[HSE03] RhScAs(10-10) surface (P-62m), 11.4 Å film: calculated VBM–CBM gap = 0.00 eV
[DFT-PBEsol] HoB12 (Fm-3m): calculated VBM–CBM gap = 0.00 eV [experiment: band gap = 0 eV (metallic, no gap)]
[HSE12] Pb2SeTe(100) surface (Pmmn), 13.3 Å film: calculated VBM–CBM gap = 1.28 eV [experiment: bulk PbSe0.5Te0.5 (alloy, Fm-3m): band gap = 0.3 eV (300 K, optical gap)]
[DFT-HSE06] MgBaF4(010) surface (Cmcm), 14.4 Å film: calculated VBM–CBM gap = 8.70 eV [experiment: bulk MgBaF4 (Cmc21): optical gap = 9.5 eV (absorption onset from transmission and excitation spectra)]
[DFT-HSE06] CoTa5(010) surface (Cmmm), 13.3 Å film: calculated VBM–CBM gap = 0.00 eV
[MVS] InAgAu(110) surface (I4mm), 12.6 Å film: calculated VBM–CBM gap = 0.00 eV
[DFT-HSE06] Cu2NiSc3 (Cmmm): calculated VBM–CBM gap = 0.00 eV
[DFT (LDA)] RhWTi2 (P4/mmm): calculated VBM–CBM gap = 0.00 eV
[HSEsol] La6NO5(010) surface (C2/m), 10.9 Å film: calculated VBM–CBM gap = 0.00 eV
[DFT-r2SCAN] In4AuSb(11-20) surface (R-3m), 4.6 Å film: calculated VBM–CBM gap = 0.00 eV
[DFT-HSE06] AuBa2P (I4/mmm): calculated VBM–CBM gap = 1.04 eV
[DFT-PBEsol] Mg6STe5 (C2/m): calculated VBM–CBM gap = 0.46 eV
[HSEsol] PtSnVSe6 (Cm), 2D sheet, 2 layers (remark: doubtful: the run may have ended in a false, metastable or unconverged electronic or spin state): calculated VBM–CBM gap = 0.00 eV
[DFT-HSE06] AuYMg2 (Cmcm): calculated VBM–CBM gap = 0.00 eV
[DFT (LDA)] Mg3S2Te (Cm): calculated VBM–CBM gap = 2.02 eV
[HSE12s+SOC] HgCs (P-1): calculated VBM–CBM gap = 0.00 eV
[DFT-HSE06] CoCrO4 (Cmcm), (110) surface, 8.9 Å film: calculated VBM–CBM gap = 2.39 eV
[DFT-PBEsol] Cs3RbAg2PAs (Pm): calculated VBM–CBM gap = 0.93 eV
[DFT-r2SCAN] Sc4Te3Se (C2/m): calculated VBM–CBM gap = 0.00 eV
[DFT-HSE06] Al2Zn3Mg2(010) surface (C2/m), 10.2 Å film: calculated VBM–CBM gap = 0.00 eV
[DFT-HSE06] SbP3 (R3): calculated VBM–CBM gap = 1.38 eV
[DFT-HSE06] ZnPtSr2(100) surface (P21/m), 11.5 Å film: calculated VBM–CBM gap = 0.00 eV
[vdW-DF3-opt1] AlIrRuZr(110) surface (F-43m), 8.8 Å film: calculated VBM–CBM gap = 0.00 eV
[HISS] PdNb2Si2(100) surface (P4/mbm), 12.8 Å film: calculated VBM–CBM gap = 0.00 eV